{"formula": "Rb2ScU2S6", "sg": "C2/m", "xc": "r²SCAN+rVV10", "net moment [μB/atom]": 0.45}
{"formula": "Co5Ge3", "sg": "C2/c", "xc": "r²SCAN", "net moment [μB/atom]": 0.00}
{"formula": "Y10IrSb5", "sg": "Pmc21", "xc": "r²SCAN+rVV10", "net moment [μB/atom]": 0.14}
{"formula": "LiCrGe2O6", "sg": "P21/c", "xc": "r²SCAN+U", "net moment [μB/atom]": 0.30}
{"formula": "Rh2CrGe", "sg": "P4/mmm", "xc": "r²SCAN", "net moment [μB/atom]": 0.00}
{"formula": "MnCo7", "sg": "Fm-3m", "xc": "r²SCAN", "net moment [μB/atom]": 1.98}
{"formula": "C8H4Cu2IN5", "sg": "C2/c", "xc": "r²SCAN+rVV10", "net moment [μB/atom]": 0.00}
{"formula": "Cs2OsS4", "sg": "P21/m", "xc": "r²SCAN+rVV10", "net moment [μB/atom]": 0.00}
{"formula": "inverse Heusler Fe2MnGa", "xc": "r²SCAN", "net moment [μB/atom]": 2.05}
{"formula": "MnTi3V2(PO4)6", "sg": "R3", "xc": "r²SCAN+U", "net moment [μB/atom]": 0.03}
{"formula": "La2Mn2C3", "sg": "C2/m", "xc": "r²SCAN", "net moment [μB/atom]": 0.00}
{"formula": "LaPuO5", "sg": "C2/c", "xc": "r²SCAN+U", "net moment [μB/atom]": 0.00}
{"formula": "TiMnRuGa", "sg": "F-43m", "xc": "r²SCAN", "net moment [μB/atom]": 0.00}
{"formula": "Mn4GaC2P", "sg": "P-6m2", "xc": "r²SCAN", "net moment [μB/atom]": 0.00}
{"formula": "Zr3Co2RuGa3", "sg": "P-62m", "xc": "r²SCAN", "net moment [μB/atom]": 0.00}
{"formula": "Cu3SbF12", "sg": "Im-3m", "xc": "r²SCAN", "net moment [μB/atom]": 0.00}
{"formula": "BiMnO3", "sg": "Cc", "xc": "r²SCAN+U", "net moment [μB/atom]": 0.80, "experimental value": "BiMnO3 (monoclinic distorted perovskite, C2/c): saturation moment per atom = 0.784 μB (magnetization)"}
{"formula": "Sc2RhPuO8", "sg": "Cmmm", "xc": "r²SCAN", "net moment [μB/atom]": 0.00}
{"formula": "YNi6Pd6", "sg": "Immm", "xc": "r²SCAN", "net moment [μB/atom]": 0.42}
{"formula": "Ba4AsP2", "sg": "I-42d", "xc": "r²SCAN+rVV10", "net moment [μB/atom]": 0.10}
{"formula": "La2MnRh3As4", "sg": "P-4m2", "xc": "r²SCAN", "net moment [μB/atom]": 0.00}
{"formula": "FeZrI6", "sg": "P-31m", "xc": "r²SCAN+U+rVV10", "net moment [μB/atom]": 0.00}
{"formula": "Li2USnSe4", "sg": "P2/m", "xc": "r²SCAN", "net moment [μB/atom]": 0.25}
{"formula": "Mn4Fe2SnSi", "sg": "P-4m2", "xc": "r²SCAN", "net moment [μB/atom]": 0.03}
{"formula": "Sr2InPuO6", "sg": "P21/c", "xc": "r²SCAN", "net moment [μB/atom]": 0.30}
{"formula": "Na4Rh3VS8", "sg": "R-3m", "xc": "r²SCAN", "net moment [μB/atom]": 0.00}
{"formula": "FeCo3P4", "sg": "Pm", "xc": "r²SCAN", "net moment [μB/atom]": 0.04}
{"formula": "Na2MnSiO4", "sg": "Pc", "xc": "r²SCAN+U", "net moment [μB/atom]": 0.00}
{"formula": "Ce6WO12", "sg": "R-3", "xc": "r²SCAN+U", "net moment [μB/atom]": 0.32}
{"formula": "Sc3ZrCu4", "sg": "P4/mmm", "xc": "r²SCAN", "net moment [μB/atom]": 0.09}
{"formula": "C6H8CoO4", "sg": "C2/c", "xc": "r²SCAN+rVV10", "net moment [μB/atom]": 0.16}
{"formula": "LiBiMnBr6", "sg": "P-31c", "xc": "r²SCAN+U+rVV10", "net moment [μB/atom]": 0.00}